Simulation summary

Ir2ZnB2 (space group I4/mmm) (-3.6% biaxial strain in the (001) plane) was studied in GGA-PBE, where its volume equals 11.1 Å³ per atom. When unstrained Ir2ZnB2 (I4/mmm) is measured, the volume is 11.08 Å³/atom (diffraction).
Within PET-OMat-S (machine-learned potential), Ta2InSnS4 (space group P-6m2) (+1.5% uniaxial strain along [0001]) is found to have a volume of 21.7 Å³ per atom.
Within r2SCAN+rVV10, TaFeGe (space group P-62m) (spins alternating (0001) planes) is found to have a volume of 14.3 Å³ per atom.
CuIrAl (space group Pmmm) was studied in GGA-PBEsol, where its volume equals 16.1 Å³ per atom.
Within PET-OMat-S (machine-learned potential), CoPd2Ni (space group Cmmm) is found to have a volume of 13.2 Å³ per atom.
Sc2InN3 (space group P-3m1) was studied in PET-OMat-S (machine-learned potential), where its volume equals 12.0 Å³ per atom.
rock-salt TiN (space group Fm-3m) (+1% biaxial strain in the (110) plane) was studied in GGA-PBE, where its volume equals 9.7 Å³ per atom. Experiment gives unstrained TiN (Fm-3m) a volume of 9.51 Å³/atom (diffraction).
HfTi2Ni2Si3 (space group Pm) (+2% biaxial strain in the (001) plane) was studied in PET-OMat-S (machine-learned potential), where its volume equals 14.9 Å³ per atom.